| Compound | Symmetry | System | Theory | Calculated direct band gap [eV] | expt. |
|---|---|---|---|---|---|
| 2H-GaCuO2 | P63/mmc | at 3 GPa | revPBE | 1.586 | GaCuO2 (Pna21) at ambient pressure: band gap 1.47 eV (powder, diffuse reflectance absorption edge) |